DFT results

ordered Al0.75In0.25P (P-43m, #215), +0.5% uniaxial strain along [001] by GFN1-xTB (tight binding) (remark: without LO-TO splitting) → highest optical phonon frequency at Γ 360 cm^-1
Ti6NbN7 (R-3m, #166), at 9 GPa by DFT-PBE → unit cell dimension a 2.985 Å, unit-cell parameter c 51.52 Å, mass per unit volume 5.992 g cm⁻³, average nearest-neighbour interatomic distance 2.107 Å, d_min(N–first shell) 2.090 Å, longest center-to-vertex distance in the N coordination polyhedron 2.189 Å
Mo3ReS8 (P-6m2, #187), +3% biaxial strain in the (0001) plane by DFT (r2SCAN) → max. atomic spin moment m_s 0.466 Bohr magnetons
FeCoPtNi (Pmmm, #47), -1.5% uniaxial strain along [010] by DFT-PBEsol → net magnetization 1.39 μB/atom; vs measured: unstrained FeCoPtNi (alloy, Fm-3m): saturation moment per atom = 1.452 μB (50 K, isothermal magnetization)
HfSn2SiO8 (Cmmm), +1.5% biaxial strain in the (001) plane by DFT-PBEsol → longest center-to-vertex distance in the Sn coordination polyhedron 2.111 Å, relative change in the (001) interplanar spacing -0.884 %
ordered Mg0.2Zn0.8O (C2/m, #12) by r2SCAN0 → calculated band gap 4.42 eV; vs measured: Mg0.2Zn0.8O (alloy, wurtzite, P63mc): optical gap = 3.75 eV (film, 300 K, nominal composition, Mg fraction 0.1725 by EDX, Tauc plot of absorption)
Ge4S7Se (R3m) by MACE-MPA-0 (machine-learned potential) → incompressibility 60 GPa
Cs2AuInBr6 (Fm-3m), at 1.5 GPa by DFT-PBEsol → DOS within ~0.2 eV of E_F 0.159 states/eV per atom
ScInAlN3 (P4mm, #99) by PET-OMat-S (machine-learned potential) → minimum optical phonon frequency ω_min at the Γ point (imaginary modes negative) -202.8 cm^-1
rhombohedral KIO3, started as R3 by DFT-PBE → volume 18.8 Å³ per atom; vs measured: KIO3 (P1): volume = 17.76 Å³/atom (diffraction)
KNaTa2O6 (P4/mmm) by DFT-PBEsol → incompressibility 205 GPa
PFeO3 (P4mm), at 5 GPa by DFT-PBE → calculated band gap 0.00 eV
FeAlTiO5 (Cmc21) by PBE+U → net magnetization 0.62 μB/atom
Ga2PAs (P3m1) by GW (G₀W₀@PBE) → calculated minimum direct energy gap 1.188 eV; vs measured: GaP0.5As0.5 (alloy, F-43m): smallest direct gap = 2.04 eV (polycrystal, 1e+17 carriers per cm³, 300 K, electroreflectance)
ordered Hf0.5Zr0.5N (P4/mmm, #123), -0.8% biaxial strain in the (001) plane by DFT-PBEsol → minimum optical phonon frequency ω_min at the Γ point (imaginary modes negative) 179.6 cm^-1
ordered PtCoGe0.5Si1.5 (Pm, #6), +2.4% biaxial strain in the (001) plane, other dimensions held by PET-MAD-S 1.6 (machine-learned potential) → energy difference ΔE with respect to the unstrained lattice 18.64 meV/atom, average in-plane stress (tensile positive) 8.610 GPa
MoTe2, sheet by PBE+rVV10L → DOS within ~0.2 eV of E_F 0.241 states/eV per atom
AlBN2 (P-6m2), at 3 GPa by PBE+D3(BJ) → calculated band gap 2.02 eV
TbNiSb (F-43m, #216) by DFT (LDA) → net magnetization 2.00 μB/atom
ZrCoNiSi2 (I-4m2, #119) by DFT (LDA) → DOS within ~0.2 eV of E_F 0.796 states/eV per atom, max. atomic spin moment m_s 0.000 Bohr magnetons
MgHf2O5 (Cmcm, #63) by PBE0@PBE → calculated minimum direct energy gap 7.301 eV
Na2SnCSiO7 (P21/m) by DFT-PBEsol → mass per unit volume 3.287 g cm⁻³, average nearest-neighbour interatomic distance 1.656 Å, unit cell dimension a 5.278 Å, unit-cell edge length b 6.648 Å, unit-cell parameter c 9.125 Å, ∠(a, c) of the conventional cell 91.63 °
ordered Mg0.5Cd0.5SnO3 (R3, #146), +1.8% shear strain between [11-20] and [0001] by MACE-MPA-0 (machine-learned potential) → energy difference ΔE with respect to the unstrained lattice 0.535 meV/atom, tangential stress 0.758 GPa
Fe2CoNi (P4/mmm, #123) by MEAM (force field) (remark: without LO-TO splitting) → highest optical phonon frequency at Γ 282 cm^-1